When Sr$_2$MnO$_3$Cl (P4/nmm, tetragonal) is calculated with DFT (PBEsol), the volume per atom is 15.3 Å^3/atom. Experiment gives Sr2MnO3Cl (P4/nmm) a volume of 15.60 Å³/atom (diffraction).
When Nb6SnGeC2 (Amm2) is calculated with DFT (PBEsol), the volume per atom is 15.2 Å^3/atom.
We ran rVV10 on BaBi$_2$O$_4$ (R$\bar{3}$m, rhombohedral) and found that its volume per atom is 20.9 Å^3/atom.
We ran DFT (r2SCAN) on Ag$_5$Sn (Cmmm, orthorhombic) and found that its volume per atom is 18.3 Å^3/atom.
We ran SevenNet-0 (machine-learned potential) on TiCuAgF8 (P3m1) and found that its volume per atom is 13.4 Å^3/atom.
We ran MACE-MPA-0 (machine-learned potential) on CdSnO3 (R3c) and found that its volume per atom is 12.8 Å^3/atom.
When SrHgPb (P6$_3$mc, hexagonal) is calculated with PET-OMat-S (machine-learned potential), the volume per atom is 31.6 Å^3/atom.
When GaGe$_2$Sb (I$\bar{4}$2d, tetragonal) is calculated with PET-OMat-S (machine-learned potential), the volume per atom is 27.2 Å^3/atom.
When Sn$_3$Pb (I$\bar{4}$2d, tetragonal) is calculated with DFT (PBEsol), the volume per atom is 28.1 Å^3/atom.
We ran r2SCAN+rVV10 on La4PtNi3 (Pmm2) and found that its volume per atom is 23.0 Å^3/atom.
When MnFe$_3$PtNi$_3$ (P4mm, tetragonal) is calculated with DFT (r2SCAN), the volume per atom is 12.2 Å^3/atom.
We ran SevenNet-l3i5 (machine-learned potential) on Rb3Cd2Cl7 (I4/mmm) and found that its volume per atom is 31.5 Å^3/atom.
We ran SevenNet-l3i5 (machine-learned potential) on SrCaSnO4 (Cmcm) and found that its volume per atom is 14.8 Å^3/atom.
When CaLaPTe (R3m, rhombohedral) is calculated with SevenNet-0 (machine-learned potential), the volume per atom is 30.1 Å^3/atom.
When ScTa2Ga4 (I4/mmm) is calculated with DFT (r2SCAN), the volume per atom is 17.1 Å^3/atom.
We ran MACE-MPA-0 (machine-learned potential) on Pb6S2TeSe3 (Cm) and found that its volume per atom is 30.1 Å^3/atom.
When rhombohedral lanthanum oxide fluoride is calculated with PET-OMat-S+D3(BJ) (machine-learned potential), the volume per atom is 15.8 Å^3/atom. As measured, it has a volume of 15.96 Å³/atom (diffraction).
When Be$_4$Fe$_3$RuSi$_4$ (Imm2, orthorhombic) is calculated with SevenNet-0 (machine-learned potential), the volume per atom is 10.3 Å^3/atom.
We ran DFT (r2SCAN) on Ti$_2$MoCr$_3$ (P4/mmm, tetragonal) (remark: doubtful: a missing or small moment may come from starting with too little spin, or none) and found that its volume per atom is 13.6 Å^3/atom.
We ran r2SCAN+D3(BJ) on Zr4Te5S3 (Cm) and found that its volume per atom is 28.5 Å^3/atom.
We ran PET-OMAD-S (machine-learned potential) on SrTl$_2$As$_2$ (C2/m, monoclinic) and found that its volume per atom is 29.4 Å^3/atom.
When Ni$_6$In$_2$N (Fm$\bar{3}$m, cubic) is calculated with r2SCAN+rVV10, the volume per atom is 11.7 Å^3/atom.
We ran PET-OMAD-S (machine-learned potential) on Sc2HfIn3 (P4/mmm) and found that its volume per atom is 21.3 Å^3/atom.
We ran PET-OMat-S (machine-learned potential) on Hg$_8$N$_4$ICl$_3$ (P$\bar{3}$m1, trigonal) and found that its volume per atom is 28.5 Å^3/atom.